Experimentally, Ba2In2O5 (Ima2) has an optical gap of 2.94 eV (at an unstated temperature, by diffuse reflectance spectroscopy, on a polycrystal). According to GW (G0W0@r2SCAN), barium indate (Ima2) has a calculated band gap E<sub>g</sub> of 2.57 eV.